With DFT (PBEsol), we obtain for cubic CoBe3 (space group Pm-3m, cubic) a volume per atom of 8.2 Å³ per atom.
With r2SCAN meta-GGA, we obtain for Heusler Ru2MnGa (space group Fm-3m, cubic) a volume per atom of 13.2 Å³ per atom.
Calculations on tetragonal InCr2BS6 (space group P4_2/nnm, tetragonal) with r²SCAN+rVV10 yield a volume per atom of 17.9 Å³ per atom.
With r²SCAN+U, we obtain for ZrTiVO6 (space group P21/c) a volume per atom of 10.4 Å³ per atom.
Calculations on monoclinic GeTeSe (space group P2_1/c, monoclinic) with r²SCAN+rVV10 yield a volume per atom of 33.9 Å³ per atom.
With r2SCAN meta-GGA, we obtain for orthorhombic ScHfSi (space group Pmc2_1, orthorhombic) a volume per atom of 19.4 Å³ per atom.
With r2SCAN meta-GGA, we obtain for Cu3Au-type TiZn3 a volume per atom of 14.6 Å³ per atom. Experiment gives TiZn3 (Pm-3m) a volume of 15.20 Å³/atom (diffraction).
Calculations on triclinic YRuVO6 (space group P-1, triclinic) with r2SCAN meta-GGA yield a volume per atom of 12.2 Å³ per atom.
With r²SCAN+rVV10, we obtain for NbCuAu3As3 (space group C2/m) a volume per atom of 17.6 Å³ per atom.
With r2SCAN meta-GGA, we obtain for tetragonal La3Co2C3 (space group I4/mmm, tetragonal) a volume per atom of 18.6 Å³ per atom.
With r²SCAN+U, we obtain for orthorhombic CuMgO2 (space group Cmmm, orthorhombic) a volume per atom of 9.4 Å³ per atom.
With DFT (PBEsol), we obtain for orthorhombic Ni3Ga2As (space group Pnma, orthorhombic) a volume per atom of 13.1 Å³ per atom.
With r²SCAN+rVV10, we obtain for orthorhombic Mg2Si3Te6S2 (space group Fmm2, orthorhombic) a volume per atom of 34.0 Å³ per atom.
With r²SCAN+rVV10, we obtain for SrGePN3 (space group Pna21) a volume per atom of 13.4 Å³ per atom.
Calculations on KAuCl4 (space group Cmcm) with HSE06 hybrid DFT yield a volume per atom of 32.9 Å³ per atom. When KAuCl4 (P21/c) is measured, the volume is 27.61 Å³/atom (diffraction).
With r2SCAN meta-GGA, we obtain for trigonal Ta9Ir2Cu (space group P-3c1, trigonal) a volume per atom of 16.9 Å³ per atom.
With r2SCAN meta-GGA, we obtain for rhombohedral CsLiMgH4 (space group R3m, rhombohedral) a volume per atom of 15.3 Å³ per atom.
Calculations on rhombohedral Ge2NbO6 (space group R-3m, rhombohedral) with r2SCAN meta-GGA yield a volume per atom of 11.9 Å³ per atom.
Calculations on monoclinic Mn2GaAl(AsO4)4 (space group C2, monoclinic) with HSE06 hybrid DFT yield a volume per atom of 15.5 Å³ per atom.
Calculations on tetragonal Pt2NiIn (space group P4/mmm, tetragonal) with r2SCAN meta-GGA yield a volume per atom of 15.1 Å³ per atom.
With r2SCAN meta-GGA, we obtain for rhombohedral ZnScGaZrN4 (space group R3m, rhombohedral) a volume per atom of 11.8 Å³ per atom.
With r²SCAN+rVV10, we obtain for monoclinic InAl4As5 (space group P2_1, monoclinic) a volume per atom of 23.7 Å³ per atom.
Calculations on tetragonal Mg2Sc2Te5 (space group P4/mmm, tetragonal) with r²SCAN+rVV10 yield a volume per atom of 28.2 Å³ per atom.
With r2SCAN meta-GGA, we obtain for CrB-type strontium monosilicide (no spin) a volume per atom of 27.7 Å³ per atom. In experiments on SrSi (Cmcm), the volume is 27.64 Å³/atom (diffraction).